Computed values

Crystal	Space group	System	Functional	Remark	Result	experimental value
triclinic ordered PbSn₂S₀.₅Se₂.₅	P1	I at the Se position (site 3 of 5), 1-in-10 replacement	DFT-HSE06	-	computed largest gap near EF 0.709 eV; computed HOMO-LUMO gap 0.000 eV	-
Cd3S2Te	Fdd2	Bi substituting for Te, 1 in 4	DFT-r2SCAN	-	computed largest gap near EF 0.209 eV; computed HOMO-LUMO gap 0.209 eV	-
orthorhombic Ga₆AlAs₇	Imm2	-	DFT-HSE06	-	computed largest gap near EF 1.484 eV; computed HOMO-LUMO gap 1.484 eV	-
orthorhombic Ca₂TiO₄	Fddd	neutral Xe interstitial defect, 28-site supercell	r²SCAN+rVV10	-	computed largest gap near EF 4.042 eV; computed HOMO-LUMO gap 4.042 eV	-
monoclinic ordered PbS₀.₆₂₅Se₀.₁₂₅Te₀.₂₅	P2/m	neutral Pb vacancy (next to 3 S, 2 Se and 1 Te), 32-site supercell	DFT-PBEsol	-	computed largest gap near EF 0.435 eV; computed HOMO-LUMO gap 0.000 eV	-
monoclinic K₂TiS₃	C2/c	-	DFT-HSE06	-	computed largest gap near EF 2.196 eV; computed HOMO-LUMO gap 2.196 eV	-
orthorhombic SrSnO₃	C222₁	neutral Sr vacancy (5-fold site), 40-site supercell	GW (G0W0@r²SCAN)	doubtful	computed largest gap near EF 2.657 eV	SrSnO3 (Pnma): optical gap 3.88 eV (298 K, direct allowed transition, undoped, UV-visible absorption)
hexagonal Ca₃STe₂	P6₃/mmc	-	DD-RSH-CAM	-	computed largest gap near EF 2.909 eV; computed HOMO-LUMO gap 2.909 eV	-
Cu3PSe4	Pmn21	Cd substituting for Cu (site 1 of 2), 1 in 12	DFT-HSE06	doubtful	computed largest gap near EF 0.724 eV	Cu3PSe4 (Pmn21): optical gap 1.4 eV (at room temperature, by diffuse reflectance, on a powder)
MgHgZn3Te5	Cm	neutral Mg-on-Zn antisite (site 3 of 3), 30-atom cell	DFT-HSE06	-	computed largest gap near EF 1.428 eV; computed HOMO-LUMO gap 1.428 eV	-
monoclinic Sn₃Ge₄Si₅	Pm	-	DFT-HSE06	-	computed largest gap near EF 0.392 eV; computed HOMO-LUMO gap 0.392 eV	-
stannite-type Cu₂ZnSnSe₄	-	-	PBE0	-	computed largest gap near EF 1.338 eV; computed HOMO-LUMO gap 1.338 eV	Cu2ZnSnSe4 (kesterite, I-4): band gap 1.05 eV (300 K, direct)
SnClI	Pnma	-	HSE06@PBE	-	computed largest gap near EF 3.125 eV; computed HOMO-LUMO gap 3.125 eV	-
tetragonal BaLu₂O₄	I4₁/amd	S at the O position, 1-in-16 replacement	DFT-PBEsol	-	computed largest gap near EF 2.873 eV; computed HOMO-LUMO gap 2.873 eV	-
Sr2ZnAsBi	P-1	Cs substituting for Sr (3-fold site), 1 in 12	DFT-HSE06	-	computed largest gap near EF 0.456 eV; computed HOMO-LUMO gap 0.000 eV	-
InAl7P3As5	Cm	neutral As vacancy (site 3 of 5), 48-atom cell	AM05	-	computed largest gap near EF 0.683 eV; computed HOMO-LUMO gap 0.024 eV	-
In4Ga3P7	R3m	-	DFT-HSE06	-	computed largest gap near EF 1.466 eV; computed HOMO-LUMO gap 1.466 eV	-
orthorhombic ordered Sn₀.₂₅Si₀.₂₅Ge₀.₅	C222	Pb at the Si position (site 2 of 2), 16.7% Pb doping	DFT-HSE06	-	computed largest gap near EF 0.508 eV; computed HOMO-LUMO gap 0.508 eV	-
rock-salt GaN	Fm-3m	Al substituting for Ga, 1 in 27	PBEsol0	-	computed largest gap near EF 2.598 eV; computed HOMO-LUMO gap 2.598 eV	undoped GaN (P63mc): band gap 3.5 eV (bulk)
monoclinic ordered Ga₀.₅Al₀.₅As₀.₁₂₅Sb₀.₈₇₅	Cm	Ge at the Al position (site 4 of 4), 1-in-12 replacement	DFT-HSE06	-	computed largest gap near EF 0.747 eV; computed HOMO-LUMO gap 0.000 eV	-
monoclinic La₂Zr₂GeO₉	C2/m	-	DD-RSH-CAM	-	computed largest gap near EF 6.957 eV; computed HOMO-LUMO gap 6.957 eV	-
trigonal Se	-	-	LC-ωPBE	-	computed largest gap near EF 5.894 eV; computed HOMO-LUMO gap 5.894 eV	band gap 1.8 eV (grey (trigonal))
LaPd3S4	Pm-3n	neutral S-on-Pd antisite, 32-atom cell	DFT-HSE06	-	computed largest gap near EF 0.335 eV; computed HOMO-LUMO gap 0.000 eV	-
SnSSe	-	2D slab	DFT-HSE06	-	computed largest gap near EF 1.889 eV; computed HOMO-LUMO gap 1.889 eV	-